Simulation summary

Within GGA-PBEsol, monoclinic C5GeSi4Sn2 in No. 6 (under uniaxial strain of -1.2% in the [100] direction) is found to have an atomic volume of 13.1 Å3/atom. Within GGA-PBEsol, monoclinic Al4CdO8Zn in No. 8 is found to have a lattice parameter along the a axis of 17.52 angstrom, a unit-cell parameter b of 3.077 angstrom, a unit-cell edge length c of 5.354 angstrom, a theoretical density of 4.785 g/cm^3, an average nearest-neighbor distance of 1.912 angstrom and a ∠(a, c) of the conventional cell of 95.75 degrees. cubic BaFH in No. 216 was studied in SevenNet-l3i5 (machine-learned potential), where its speed of sound (longitudinal, polycrystalline) equals 3.956 km s⁻¹, its transverse acoustic velocity vT in polycrystalline form equals 2.254 km s⁻¹ and its Debye temperature (elastic) equals 273.8 K. monoclinic SSe2TeW2 in No. 8 was studied in rev-vdW-DF2, where its electron band mass equals 0.49 m₀. Within PBE+D4, rhombohedral Bi2Se3 is found to have a calculated smallest direct gap of 0.149 eV. As measured, it has a band gap of 0.27 eV (tetradymite, 298 K). Sn2Re2S7Se in Pm was studied in LDA, where its density of states N(E) averaged over approximately EF ± 0.4 eV equals 0.369 states/eV per atom. GaAl2N3 in Pm was studied in HSE06@PBE, where its calculated smallest direct gap equals 4.317 eV. In experiments on GaAl2N3 (alloy, P63mc), the band gap is 4.87 eV (film, optical transmittance and reflectance). Within PBE+D3(BJ), trigonal ordered GaTe0.25Se0.75 in No. 156 (under uniaxial strain of -1.5% in the [1-100] direction) is found to have an atomic volume of 25.7 Å3/atom. Ge2SSe in R-3m (at 1 GPa) was studied in GW (G₀W₀@PBE) (remark: doubtful: the gap is so narrow that the bands may be crossed or inverted), where its calculated smallest direct gap equals 0.041 eV. Experiment gives Ge2SSe (alloy, Pnma) at ambient pressure a smallest direct gap of 1.38 eV (polarised absorption and photoreflectance). Within GGA-PBEsol, cubic perovskite CoO3Sr ((001) biaxial strain, ε = -3%) is found to have a magnetization M of 0.50 μB/atom. When unstrained CoO3Sr (cubic perovskite, Pm-3m) is measured, the saturation moment per atom is 0.5 μB. tetragonal Co8Nb3Ti in No. 115 ((001) biaxial strain, ε = -0.5%) was studied in MACE-MPA-0 (machine-learned potential), where its atomic volume equals 12.7 Å3/atom. trigonal GeHfSe8Si2 in No. 156 was studied in LDA, where its atomic volume equals 48.5 Å3/atom.